Computed values

According to PET-MAD-S 1.6 (machine-learned potential), Li<sub>2</sub>PtSn (space group F-43m) has a lowest optical phonon at the zone centre (negative if imaginary) of 131.1 cm⁻¹.

At the PBEsol level, Sr<sub>2</sub>ZnCdO<sub>2</sub>Se<sub>2</sub> (space group Cm) (cell parameters taken from Sr<sub>2</sub>ZnCdO<sub>2</sub>Te<sub>2</sub>) shows a lowest optical phonon at the zone centre (negative if imaginary) of 49.46 cm⁻¹, a mean electronic relative permittivity of 5.301 and a long-wavelength refractive index (mean over directions) of 2.303.

At the r2SCAN level, BaCoS<sub>2</sub>O<sub>8</sub> (space group C2/m) shows a lowest optical phonon at the zone centre (negative if imaginary) of -353.2 cm⁻¹.

According to PBEsol, Sc<sub>2</sub>In<sub>3</sub>GaN<sub>6</sub> (space group C2/m) has a lowest optical phonon at the zone centre (negative if imaginary) of 104.0 cm⁻¹, a mean electronic relative permittivity of 9.590, a mean lattice thermal conductivity at 300 K of 5.253 W/(m K), a mean lattice thermal conductivity at 300 K with a single isotope of each element of 5.256 W/(m K) and a long-wavelength refractive index (mean over directions) of 3.097.

According to r2SCAN, L12 VCo<sub>3</sub> has a lowest optical phonon at the zone centre (negative if imaginary) of 214.9 cm⁻¹.

At the r2SCAN level, MgHg<sub>2</sub>S<sub>3</sub> (space group Imm2) shows a lowest optical phonon at the zone centre (negative if imaginary) of 25.45 cm⁻¹, a mean lattice thermal conductivity at 300 K of 1.290 W/(m K) and a mean lattice thermal conductivity at 300 K with a single isotope of each element of 1.303 W/(m K).

According to SevenNet-0 (machine-learned potential), PrMn<sub>2</sub>GeSi (space group I4mm) has a lowest optical phonon at the zone centre (negative if imaginary) of 115.0 cm⁻¹.

At the SevenNet-0 (machine-learned potential) level, CsAuCdTe<sub>2</sub> (space group Cmme) shows a lowest optical phonon at the zone centre (negative if imaginary) of 12.34 cm⁻¹.

At the PET-OMat-S (machine-learned potential) level, Ag<sub>2</sub>SiTe<sub>3</sub> (space group C2/c) shows a lowest optical phonon at the zone centre (negative if imaginary) of -47.89 cm⁻¹.

At the r2SCAN level, Zn<sub>6</sub>S<sub>3</sub>Se<sub>2</sub>Te (space group P3m1) shows a lowest optical phonon at the zone centre (negative if imaginary) of 32.57 cm⁻¹.

According to PBEsol, Mg2GeO4 (space group I-42m) has a lowest optical phonon at the zone centre (negative if imaginary) of 214.2 cm⁻¹, a mean electronic relative permittivity of 2.878, a long-wavelength refractive index (mean over directions) of 1.696 and a birefringence (extraordinary less ordinary index) of 0.039. Experimentally, Mg2GeO4 (Fd-3m) has a refractive index of 1.769 (powder, at 589 nm, grain immersion in white light).

At the r2SCAN level, PbAg2S2 (space group P-3m1) shows a lowest optical phonon at the zone centre (negative if imaginary) of 41.85 cm⁻¹.

At the HSE06 level, CaCu<sub>2</sub>SiSe<sub>4</sub> (space group I-42m) shows a lowest optical phonon at the zone centre (negative if imaginary) of 42.77 cm⁻¹.

At the PBEsol level, ScNi4Ag (space group F-43m, cubic) (on the lattice of NdNi4Ag) shows a lowest optical phonon at the zone centre (negative if imaginary) of 112.2 cm⁻¹.

At the PBEsol level, AlIn<sub>2</sub>AuO<sub>6</sub> (space group P-1) shows a lowest optical phonon at the zone centre (negative if imaginary) of 116.3 cm⁻¹, a mean electronic relative permittivity of 5.731 and a long-wavelength refractive index (mean over directions) of 2.394.

At the PBEsol level, Ti<sub>2</sub>Mg (space group Cmcm) shows a lowest optical phonon at the zone centre (negative if imaginary) of -84.93 cm⁻¹.